Compound & Symmetry & System & Functional & Remark & Energy of formation [eV/atom] & experiment \\
\hline
Al$_{5}$BSb$_{6}$ & P3m1 & - & LDA & - & 0.0 & - \\
HfGe$_{2}$SiO$_{8}$ & Cmm2 & - & LDA & - & -2.7 & - \\
Al2GaInSb4 & Cm & - & PET-OMat-S (machine-learned potential) & - & -0.1 & - \\
VCrB7C & Pm & - & AM05 & - & -0.3 & - \\
Co$_{6}$VO$_{8}$ & R-3m & - & PBE+U & - & -1.5 & - \\
KNbO3 & C2/m & - & SevenNet-0 (machine-learned potential) & - & -2.4 & KNbO3 (orthorhombic perovskite, Amm2): formation enthalpy = -1336 kJ/mol (powder, 298 K, oxide melt solution calorimetry with thermochemical cycle) \\
Ba$_{3}$Cd$_{2}$Bi$_{3}$ & P-4m2 & - & PET-OMAD-S (machine-learned potential) & - & -0.5 & - \\
MgCdZnO3 & P3m1 & - & LDA & doubtful: it includes the strain energy of another functional's geometry & -1.9 & - \\
TaMo3SeTe7 & - & sheet & rev-vdW-DF2 & - & -0.2 & - \\
ThPdSn & F-43m & - & r2SCAN+rVV10 & - & -1.0 & - \\
Rb$_{2}$Fe$_{2}$ZnO$_{4}$ & C2/c & - & PBE+U & - & -1.5 & - \\
WAlN2 & Pmm2 & - & PET-OMat-S (machine-learned potential) & - & -0.4 & - \\
SnSiO4 & P63mc & - & AM05 & doubtful: it includes the strain energy of another functional's geometry & -1.7 & - \\
octalithium silicate & P6$_{3}$cm & - & PBE & doubtful: it includes the strain energy of another functional's geometry & -2.1 & - \\
RuZr2N3 & P-3m1 & - & PBE & - & -1.0 & - \\
TiSSe & C2/m & - & PET-OMat-S (machine-learned potential) & doubtful: it includes the strain energy of another functional's geometry & -1.2 & - \\
Sr$_{2}$ZrTiS$_{6}$ & P-3m1 & - & SevenNet-0 (machine-learned potential) & - & -1.6 & - \\
TiSiO4 & P63mc & - & LDA & doubtful: it includes the strain energy of another functional's geometry & -3.2 & - \\
Cs2LiBiI6 & P4/mmm & - & PBEsol & - & -1.2 & - \\
BaCdF$_{2}$Cl$_{2}$ & R-3m & - & PBEsol & doubtful: it includes the strain energy of another functional's geometry & -2.0 & - \\
TaSbS5 & I4mm & - & PBEsol & - & -0.1 & - \\
AuAlTeSe & Pmm2 & - & LDA & doubtful: it includes the strain energy of another functional's geometry & -0.2 & - \\
Au$_{2}$HgSiTe$_{4}$ & I-42m & - & PBE+D3 & - & 0.0 & - \\
tin monoxide & Cmce & - & r2SCAN+rVV10 & - & -1.3 & SnO (tetragonal, P4/nmm): formation enthalpy = -280.71 kJ/mol (298 K) \\
TiSi$_{3}$O$_{8}$ & C2 & - & SevenNet-0+D3(BJ) (machine-learned potential) & - & -2.9 & - \\
Ge5Si3 & P3m1 & - & PET-OMAD-S (machine-learned potential) & - & 0.0 & - \\
Ba$_{6}$GeSnO$_{2}$ & P4/mmm & - & SevenNet-0 (machine-learned potential) & - & -1.4 & - \\
Sc$_{5}$Y$_{2}$N$_{7}$ & C2/m & - & PBEsol & - & -2.0 & - \\
TiNbN2 & P4/mmm & - & PBE & doubtful: it includes the strain energy of another functional's geometry & -1.3 & - \\
Co$_{3}$Ni$_{2}$Si$_{10}$ & C2/m & - & MACE-MPA-0 (machine-learned potential) & - & -0.5 & - \\
MoCrO$_{6}$ & Pm & - & PBE & doubtful: it includes the strain energy of another functional's geometry & -1.7 & - \\
CsLaHf2Se6 & P-6m2 & - & PBE & doubtful: it includes the strain energy of another functional's geometry & -1.4 & - \\